| Compound | Symmetry | System | Method | Remark | Result | experimental value |
|---|---|---|---|---|---|---|
| Cu<sub>3</sub>Pt<sub>2</sub> | P4<sub>2</sub>/m | Au at the Pt position, 1/12 substitution | OFR2 | - | D(E) averaged from about 0.4 eV below to about 0.4 eV above E<sub>F</sub> 0.579 states/eV per atom | - |
| K2LiCrF6 | Fm-3m | Tl substituting for K, 1 in 8 | PBEsol+DMFT | - | largest persistent d-electron local moment in the paramagnet 2.931 μB; largest instantaneous d-electron local moment 3.014 μB | - |
| Nb<sub>4</sub>TeSe<sub>3</sub>S<sub>4</sub> | Pm | - | rVV10 | - | D(E) averaged from about 0.4 eV below to about 0.4 eV above E<sub>F</sub> 0.745 states/eV per atom; E<sub>mix</sub> (ref. NbSeS and NbTeS, both R3m) -2.738 meV per atom | - |
| ScZr4TiSi4 | P4/m | - | DFT (PBEsol) | - | D(E) averaged from about 0.4 eV below to about 0.4 eV above E<sub>F</sub> 0.830 states/eV per atom | - |
| RuNbK<sub>2</sub>O<sub>6</sub> | Fm-3m | neutral O vacancy, 30-atom cell, μ<sub>i</sub> = μ<sub>i</sub>(pure element) | rMS-RPBEl | doubtful: it includes the strain energy of another functional's geometry | defect formation enthalpy ΔH<sub>f</sub> 2.8 eV | - |
| Sc3Ru2Pt | P4/mmm | - | DFT (PBEsol) | - | D(E) averaged from about 0.2 eV below to about 0.2 eV above E<sub>F</sub> 0.428 states/eV per atom; G<sub>VRH</sub> 62.71 GPa; E<sub>Hill</sub> 166.1 GPa; second-order elastic constant C<sub>11</sub> 248.4 GPa; second-order elastic constant C<sub>12</sub> 115.3 GPa; second-order elastic constant C<sub>13</sub> 107.4 GPa | - |
| CsCaSbCl6 | P312 | neutral Cl vacancy, 27-atom cell | AM05 | - | M<sub>tot</sub> per cell 1 μB; largest single-site spin moment (m<sub>max</sub>) 0.737 μB | - |
| Magnéli phase Ti<sub>6</sub>O<sub>11</sub> | - | - | DFT (PBEsol) | doubtful | formation enthalpy -3.1 eV atom⁻¹ | formation enthalpy = -5248.1 kJ/mol, or -3.1996 eV/atom (298 K) |
| IrCdRbCl<sub>6</sub> | P312 | (11-20) facet, 9.8 Å slab | TASK | - | ionisation energy 6.5 eV | - |
| Ru<sub>5</sub>MoW<sub>2</sub>Ta<sub>2</sub> | P2/m | - | r2SCAN meta-GGA | - | a-axis length 6.914 Å; b 2.969 Å; c lattice constant 7.462 Å | - |
| CsSc3Cu2Te6 | C2/m | neutral Te vacancy (next to 4 Sc), 36-atom cell | HSE06 hybrid DFT | doubtful: the moment doesn't fit the electron count, so bands are partly filled on this k-mesh | calculated maximum gap around the Fermi energy 0.472 eV; calculated highest occupied to lowest unoccupied eigenvalue gap 0.000 eV; M<sub>tot</sub> per cell 1.25 μB; largest single-site spin moment (m<sub>max</sub>) 0.138 μB | - |
| SnSiGe<sub>2</sub> | P-3m1 | (10-10) facet, hydrogen-terminated film, 14.3 Å thick | HSE06 hybrid DFT | - | ionisation energy 4.6 eV | - |
| PdPt<sub>3</sub>CaB | P6/mmm | Au at the Pd position, 1/6 substitution | PET-OMAD-S (machine-learned potential) | - | energy of substitution -0.1 eV | - |
| MnMoV<sub>2</sub> | P4/mmm | neutral antisite Mo on the Mn sublattice, supercell of 32 atoms | DFT (PBEsol) | - | D(E) averaged from about 0.4 eV below to about 0.4 eV above E<sub>F</sub> 0.635 states/eV per atom | - |
| Ti3Pd5 | P4/mmm | Ni substituting for Ti (next to 9 Pd and 5 Ti), 1 in 12 | rMS-RPBEl | doubtful: it includes the strain energy of another functional's geometry | energy of substitution 1.2 eV | - |
| Ru<sub>2</sub>ScKO<sub>6</sub> | Imm2 | (100) facet, 5.6 Å slab | HSEsol | doubtful: this k-mesh is coarse for a metal | ionisation energy 4.7 eV | - |
| UH2O4 | Cmce | Nb substituting for U, 1 in 8 | r2SCAN meta-GGA | doubtful: it includes the strain energy of another functional's geometry | energy of substitution 6.0 eV | - |
| Al<sub>3</sub>Pd<sub>2</sub>Co | P4/mmm | Au at the Co position, 1/4 substitution | DFT (PBEsol) | - | D(E) averaged from about 0.4 eV below to about 0.4 eV above E<sub>F</sub> 0.411 states/eV per atom; spin polarization near E<sub>F</sub> -5.55 %; largest single-site spin moment (m<sub>max</sub>) 0.548 μB | - |
| Cs4RbKSb2 | P-6m2 | neutral K-on-Rb antisite, 32-atom cell | HSE06 hybrid DFT | - | calculated maximum gap around the Fermi energy 0.674 eV; calculated highest occupied to lowest unoccupied eigenvalue gap 0.674 eV | - |
| InAl<sub>2</sub>PdRh<sub>2</sub>Zr<sub>3</sub> | Amm2 | - | DFT (PBEsol) | - | formation enthalpy -0.8 eV atom⁻¹ | - |
| TaCl<sub>3</sub>Br | C2/m | - | r2SCAN+D3(BJ) | - | G<sub>VRH</sub> 9.61 GPa; E<sub>Hill</sub> 24.57 GPa; ν<sub>H</sub> 0.278 | - |
| MoWGe<sub>4</sub> | Cmmm | neutral Mo vacancy, supercell of 36 atoms | BLYP | - | D(E) averaged from about 0.4 eV below to about 0.4 eV above E<sub>F</sub> 0.231 states/eV per atom | - |
| Y2NiSi3 | P6/mmm | neutral Ni-on-Si antisite, 24-atom cell | r2SCAN meta-GGA | - | D(E) averaged from about 0.4 eV below to about 0.4 eV above E<sub>F</sub> 0.469 states/eV per atom | - |
| AlTi<sub>2</sub>C MAX phase | - | Ru at the Al position, 1/8 substitution | DFT-LDA | - | D(E) averaged from about 0.4 eV below to about 0.4 eV above E<sub>F</sub> 0.564 states/eV per atom | - |
| Sn3SiSe5O3 | C2 | - | r2SCAN meta-GGA | - | formation enthalpy -0.5 eV atom⁻¹ | - |
| ZrYN<sub>2</sub> | P4/mmm | (110) facet, 7.0 Å slab | r2SCAN meta-GGA | - | average nearest-neighbor distance ⟨d<sub>NN</sub>⟩ 2.291 Å; height difference between the highest and lowest nuclei in the film 4.830 Å; shortest interatomic contact 2.153 Å | - |
| Pt<sub>3</sub>Fe | P6<sub>3</sub>/mmc | (0001) facet, 8.9 Å slab | PBEsol+DMFT | - | calculated bandgap 0.0 eV | - |
| CsRbCa2Bi2 | P4mm | neutral Ca vacancy, 24-atom cell | AM05 | doubtful: the moment doesn't fit the electron count, so bands are partly filled on this k-mesh | M<sub>tot</sub> per cell 1.537 μB; largest single-site spin moment (m<sub>max</sub>) 0.204 μB | - |
| Bi<sub>2</sub>Te<sub>3</sub> | R3m | nanosheet, 2L | DFT-LDA | - | harmonic mean of the directional hole effective masses 0.232 m_e | - |
| beta-MoB<sub>2</sub> | R-3m | Ag at the Mo position, 1/8 substitution | HSE06 hybrid DFT | - | D(E) averaged from about 0.4 eV below to about 0.4 eV above E<sub>F</sub> 0.232 states/eV per atom | - |
| ZnCdSe<sub>2</sub> | I-42d | Sb at the Se position, 1/16 substitution | DFT (PBEsol) | doubtful | calculated maximum gap around the Fermi energy 0.328 eV | undoped ZnCdSe2 (alloy, F-43m): band gap = 2.1 eV (experimental value quoted from Adachi's 2009 compilation) |
| ZnCd5O6 | P31m | - | CHGNet 0.3.0 (machine-learned potential) | - | G<sub>VRH</sub> 21.16 GPa; E<sub>Hill</sub> 58.76 GPa; E<sub>mix</sub> (ref. ZnO and CdO, both P63mc) 4.083 meV per atom; ν<sub>H</sub> 0.389; longitudinal wave velocity of the polycrystalline aggregate 4.334 km s⁻¹; v<sub>t</sub> (polycrystal) 1.849 km s⁻¹ | - |